First-principles data

Al₃P₂As (space group P3m1, No. 156)
functional: PBE
remark: without LO-TO splitting
highest optical phonon frequency at Γ: 430 cm⁻¹

Ba₃BPO₃ (space group P6₃/mmc, No. 194), +1% biaxial strain in the (0001) plane
functional: PBEsol
total energy per atom referenced to zero strain: 1.573 meV/atom
average in-plane stress (tensile positive): 1.290 GPa

cuprite Cu₂O, +0.8% biaxial strain in the (110) plane
functional: HSE06
computed energy gap: 1.92 eV
observed: unstrained Cu2O (cuprite, Pn-3m): band gap = 2.1 eV

ZrTiSe₃Te, ultrathin sheet
functional: PBEsol
a: 3.615 Å
unit-cell parameter b: 6.349 Å
average nearest-neighbor distance: 2.606 Å
thickness excluding van der Waals radii: 3.476 Å

L12 Ni₃Ge
functional: PBE
VRH Poisson's ratio: 0.302
longitudinal wave velocity of the polycrystalline aggregate: 5.805 km/s
S-wave velocity of the polycrystalline material: 3.089 km/s
elastic-constant Debye temperature TD: 455.8 K

K₆SbBi (space group P6̄m2, No. 187)
functional: PBE
ρ: 2.587 g/cm^3
average nearest-neighbor distance: 3.599 Å
a: 6.179 Å
unit-cell edge length c: 10.98 Å
mean distance between the K site and its first-shell neighbors: 3.926 Å

Hf₂Zr₂WC₅ (space group R3̄m, No. 166), +0.5% biaxial strain in the (0001) plane
functional: PET-OMAD-S (machine-learned potential)
volume: 12.0 A^3/atom

rock-salt LiCl (space group Fm-3m)
functional: HSE06@PBE
computed energy gap: 7.76 eV
observed: band gap = 9.4 eV (NaCl structure)

CoNi2Al2 (space group I4/mmm)
functional: MACE-MPA-0 (machine-learned potential)
Hill shear modulus: 75.85 GPa
Young's modulus (Voigt–Reuss–Hill average): 197.3 GPa
elastic stiffness constant C11: 218.3 GPa
elastic stiffness constant C12: 146.1 GPa
elastic stiffness constant C13: 135.9 GPa
elastic stiffness constant C33: 212.8 GPa

cubic perovskite SrCoO₃ (space group Pm3̄m, No. 221), -1% biaxial strain in the (111) plane
functional: PBEsol
volume: 10.7 A^3/atom
observed: unstrained SrCoO3 (Pm-3m): volume = 11.23 Å³/atom (diffraction)

InS (space group P6₃/mmc, No. 194), on the lattice of InSe
functional: PET-OMAD-S+D3(BJ) (machine-learned potential)
lowest zone-center optical phonon frequency (negative if imaginary): 17.45 cm⁻¹

Pd₂GeSi (space group P2₁, No. 4)
functional: PET-OMat-S (machine-learned potential)
Hill shear modulus: 22.33 GPa
Young's modulus (Voigt–Reuss–Hill average): 61.09 GPa
VRH Poisson's ratio: 0.368
longitudinal wave velocity of the polycrystalline aggregate: 3.599 km/s
S-wave velocity of the polycrystalline material: 1.646 km/s
elastic-constant Debye temperature TD: 220.2 K

ScYGaN₃ (space group C2/c, No. 15)
functional: PET-MAD-S 1.6 (machine-learned potential)
volume: 12.0 A^3/atom

Sc₄InAl₂N₇ (space group R3m, No. 160), -0.75% uniaxial strain along [1-100]
functional: PET-OMat-S (machine-learned potential)
volume: 10.8 A^3/atom

SnSi4C3Ge2 (space group R3m), at 4 GPa
functional: LDA
a: 3.411 Å
unit-cell edge length c: 43.33 Å
ρ: 4.706 g/cm^3
average nearest-neighbor distance: 2.000 Å
minimum first-shell distance around Si: 1.847 Å
maximum first-shell Si–neighbour separation r_max: 2.297 Å

Mn2PI (space group P3m1)
functional: revTPSS
net spin moment: 0.00 Bohr magnetons per atom

VHfSSe₃ (space group P3m1, No. 156), spins ferromagnetic
functional: LDA
net spin moment: 0.15 Bohr magnetons per atom

Li₆CdIn₅ (space group P3m1, No. 156), -2.4% biaxial strain in the (0001) plane, other dimensions held
functional: PBE
remark: doubtful
density of states within about 0.4 eV of the Fermi energy: 0.133 states/eV per atom

Ga₇P₄Sb₃ (space group Cm, No. 8)
functional: PET-MAD-S 1.6 (machine-learned potential)
remark: without LO-TO splitting
highest optical phonon frequency at Γ: 358 cm⁻¹

Ga₂SeS (space group P6̄m2, No. 187), P-6m2 order with 0% unlike pairs
functional: MACE-MPA-0+D3(BJ) (machine-learned potential)
enthalpy of formation: -0.66 eV/atom

CuMnHf₂F₁₁ (space group C2/m, No. 12)
functional: PBE+U
net spin moment: 0.33 Bohr magnetons per atom

SnSSe (space group P2/m, No. 10), +1% uniaxial strain along [001]
functional: PBE+D3(BJ)
total energy per atom referenced to zero strain: 0.725 meV/atom
applied uniaxial stress (σ > 0 for tension): 0.978 GPa

beta-SnF2 (space group P212121)
functional: PBE0@PBE
computed minimum direct band gap: 5.545 eV

LaYAl₂O₆ (space group I4̄2m, No. 121), +0.8% uniaxial strain along [100]
functional: r2SCAN
electron effective mass m*: 0.64 m_0